Within DD-PBE0, La3TaO7 (C2221) is found to have a calculated energy gap of 5.68 eV. Experiment gives La3TaO7 (orthorhombic weberite, Cmcm) a band gap of 4.6 eV.
h-magnesium monoxide (P6$_{3}$/mmc, No. 194) ((11$\bar{2}$0) in-plane biaxial strain of +0.75%) was studied in MACE-MPA-0 (machine-learned potential), where its volume equals 11.3 Å³/atom. Measurements on unstrained MgO (Fm-3m) find a volume of 9.35 Å³/atom (300 K, diffraction).
Within SevenNet-0 (machine-learned potential), Sc2ZnTiO6 (R-3) is found to have a G$_{Hill}$ of 60.70 GPa, a Young's modulus (Voigt–Reuss–Hill average) of 159.4 GPa, a single-crystal elastic constant C11 of 260.2 GPa, a single-crystal elastic constant C12 of 137.8 GPa, a single-crystal elastic constant C13 of 74.31 GPa and a single-crystal elastic constant C33 of 209.6 GPa.
Within GGA-PBEsol, rhombohedral Sn$_{5}$SSe$_{3}$Te (R3m, No. 160) is found to have a formation energy of -0.42 eV per atom.
tetragonal PdWTi$_{2}$ (P4/mmm, No. 123) was studied in HSE, where its near-Fermi-level density of states (DOS, window half-width ≈ 0.2 eV) equals 0.551 states/eV per atom, its average band velocity magnitude at E$_{F}$ equals 4.650 10⁵ m/s, its G$_{Hill}$ equals 59.30 GPa, its Young's modulus (Voigt–Reuss–Hill average) equals 160.8 GPa, its single-crystal elastic constant C11 equals 271.6 GPa and its single-crystal elastic constant C12 equals 176.5 GPa.
Within GGA-PBEsol, orthorhombic In$_{5}$As$_{3}$SO$_{2}$ (Pmm2, No. 25) (uniaxial strain ∥ [100]: +0.8%) is found to have a volume of 26.1 Å³/atom.
rhombohedral Tl$_{2}$SrO$_{2}$ (R$\bar{3}$m, No. 166) (lattice parameters set to CaTl$_{2}$O$_{2}$ values) was studied in OFR2, where its calculated energy gap equals 1.80 eV.
Within RPA@r2SCAN, triclinic K$_{3}$CsH$_{4}$O$_{4}$ (P1, No. 1) (remark: doubtful: it includes the strain energy of another functional's geometry) is found to have a mixing enthalpy with respect to Cmc21 CsHO and Cmc21 KHO of 24.97 meV per atom.
wurtzite ZnO (P63mc) (-1% biaxial strain in the (10-10) plane) was studied in Tersoff (force field), where its lowest zone-centre optic mode frequency (negative when imaginary) equals 138.3 cm^-1.
tetragonal Zn$_{3}$AuLa (I4mm, No. 107) was studied in r²SCAN, where its near-Fermi-level density of states (DOS, window half-width ≈ 0.2 eV) equals 0.668 states/eV per atom, its direction-averaged Drude plasma frequency equals 5.320 eV, its basal-plane Drude plasma energy ħω_p equals 5.625 eV, its c-axis Drude plasma frequency equals 4.649 eV, its direction-averaged resistivity scaling figure of merit (ρ$_{0λ}$) equals 10.31 10⁻¹⁶ Ω m² and its (ρλ)_ab equals 8.871 10⁻¹⁶ Ω m².
Within DFT-LDA, wurtzite indium monophosphide (uniaxial strain ∥ [11$\bar{2}$0]: -2.4%) (remark: without LO-TO splitting) is found to have a highest optical phonon frequency at Γ of 339 cm^-1. In the lab, unstrained InP (zinc blende (B3), F-43m) shows a highest zone-centre phonon of 306.9 cm⁻¹ (confocal micro-Raman).
Li2ThSnSe4 (P2/m) (-3% biaxial strain in the (001) plane) was studied in GGA-PBEsol, where its lowest zone-centre optic mode frequency (negative when imaginary) equals 34.75 cm^-1.
Within N12, tetragonal K$_{2}$GeCl$_{6}$ (I4/m, No. 87) (remark: doubtful: it includes the strain energy of another functional's geometry) is found to have a formation energy of -1.33 eV per atom.
orthorhombic MoTi$_{3}$C$_{3}$N (Amm2, No. 38) was studied in r²SCAN, where its near-Fermi-level density of states (DOS, window half-width ≈ 0.2 eV) equals 0.363 states/eV per atom.
Within PET-OMAD-S (machine-learned potential), Cu2ZnSiSe4 (I-42m) is found to have a single-crystal elastic constant C44 of 41.18 GPa, a VRH Poisson's ratio of 0.321, an aggregate compressional wave velocity V$_{P}$ of 4.519 km s⁻¹, a polycrystalline shear wave velocity of 2.321 km s⁻¹ and a Debye temperature Θ$_{D}$ from the average sound velocity of 281.8 K.
CuSn2 (I4/mcm) (on the lattice of AgSn2) was studied in WC, where its calculated energy gap equals 0.00 eV.
rhombohedral Cd$_{2}$HgS$_{2}$Se (R3m, No. 160) was studied in HISS+SOC, where its bulk modulus equals 62 GPa.
cubic RuTaAs (F$\bar{4}$3m, No. 216) (lattice parameters set to VRuAs values) was studied in GGA-PBEsol, where its calculated energy gap equals 0.44 eV.
Cd2SnPbGe2P2As2 (P1) (+1.6% biaxial strain in the (100) plane) was studied in rVV10, where its near-Fermi-level density of states (DOS, window half-width ≈ 0.2 eV) equals 0.141 states/eV per atom.
Within r²SCAN, AgPS (Pnma) (+2.4% biaxial strain in the (001) plane) is found to have an E$_{strained}$ − E$_{unstrained}$ of 5.848 meV per atom and an average in-plane stress (tensile positive) of 1.806 GPa.
rhombohedral SnIn$_{3}$Au$_{2}$ (R3m, No. 160) was studied in HSE, where its near-Fermi-level density of states (DOS, window half-width ≈ 0.2 eV) equals 0.323 states/eV per atom.
Within r²SCAN, rhombohedral InSiP (R3m, No. 160) is found to have a density ρ of 4.061 g/cm^3, a mean nearest-neighbour distance of 2.422 Å, a lattice constant a of 4.038 Å, a c-axis lattice parameter of 30.21 Å and a mean distance between the indium site and the 4 closest atoms of 2.537 Å.
antifluorite dimagnesium silicide ((001) in-plane biaxial strain of +1%) was studied in GGA-PBEsol, where its E$_{strained}$ − E$_{unstrained}$ equals 1.722 meV per atom and its average in-plane stress (tensile positive) equals 1.297 GPa.
rhombohedral Ga$_{2}$In$_{2}$AsP$_{3}$ (R3m, No. 160) (pressurized to 0.5 GPa) was studied in GGA-PBEsol, where its volume equals 23.4 Å³/atom.
Nb2AuC (R-3m) was studied in WC (remark: doubtful: it includes the strain energy of another functional's geometry), where its formation energy equals -0.49 eV per atom.
tetragonal HfBa$_{2}$Se$_{4}$ (I4/mmm, No. 139) ((001) in-plane biaxial strain of +0.5%) was studied in r²SCAN, where its calculated energy gap equals 0.82 eV.
orthorhombic strontium zincate (SrZnO$_{2}$) (Pnma, No. 62) was studied in r²SCAN, where its total (electronic + ionic) dielectric constant equals 13.1.
Within TASK, trigonal CdPb$_{2}$S$_{3}$ (P$\bar{3}$m1, No. 164) is found to have a conduction-band effective mass of 0.28 m_0.
Within HSE12, tetragonal Fe$_{2}$Sr$_{2}$OS$_{2}$Br$_{2}$ (I4/mmm, No. 139) is found to have a volume of 21.0 Å³/atom.
rhombohedral zinc germanium dinitride (ZnGeN$_{2}$) (R$\bar{3}$m, No. 166) (lattice parameters set to ZnSiN$_{2}$ values) was studied in DSH, where its calculated energy gap equals 3.07 eV. In the lab, unstrained ZnGeN2 (orthorhombic, Pna21) shows a band gap of 3.3 eV (direct).
Within HSE, rhombohedral AlInPSb (R3m, No. 160) (lattice parameters set to GaAlPSb values) is found to have a calculated direct band gap of 0.461 eV.
monoclinic YAcRb$_{2}$TeS$_{3}$ (Pm, No. 6) was studied in DD-RSH-CAM, where its calculated energy gap equals 3.48 eV.